Calculated properties

Formula	Space group	Case	Method	Remark	Maximum atom-resolved spin moment [Bohr magnetons]	experiment
alpha-PbO	P4/nmm	Ir substituting for Pb, 1 in 16	r2SCAN	doubtful: differences from other cells or methods may come from unequal k-meshes, smearings or other settings	0.632	-
Li4IrO4	I4/m, no. 87	(110) facet, 10.1 Å slab	PBEsol	not the ground state; doubtful: two programs disagree under PBEsol	1.349	-
TlPbBr3	Cmcm, no. 63	Se_{Br} (2-fold site), substitution level 1/18	HSE06	doubtful	0.772	-
Zr2FePtSb2	I-42d, no. 122	Fe_{Pt} (q = 0), periodic cell with 24 atoms	PBEsol	-	0.842	-
D03 Mg3Pr	-	(110) facet, 5.2 Å slab	mBEEF	-	2.345	-
Rb2LiCrBr6	P-3m1	(10-10) surface, 18.9 Å film	r2SCAN+rVV10	-	2.945	-
rock-salt PbTe	Fm-3m	Hf substituting for Pb, 1 in 16	mTASK	-	0.358	-
Hf2VS3Se3	Cm, no. 8	nanosheet, thickness 1 layer	HSE06+D3(BJ)	-	1.161	-
CrFCl2	Immm	-	MVS	-	2.910	-
ReCr2O6	P4_2/mnm, no. 136	(100) facet, 4.5 Å slab	r2SCAN+rVV10	-	2.444	-
CaV2O5	P21/m	-	r2SCAN	-	0.768	-
MnVCrWO8	Cmm2, no. 35	-	HSE06	-	3.844	-
Gd2ZrO5	Cmcm, no. 63	(001) facet, 10.9 Å slab	PBEsol	-	6.836	-
La2Si2O7	P1, no. 1	F_{O} (site 11 of 14), substitution level 1/28	PBEsol	-	0.087	-
NaFeGe2O6	C2/c	-	PBEsol	not the ground state	3.868	ordered moment = 3.857 μB (for Fe, 1.5 K, neutron powder diffraction)
Ca2MnI6	P-31m, no. 162	-	HSE06	-	4.554	-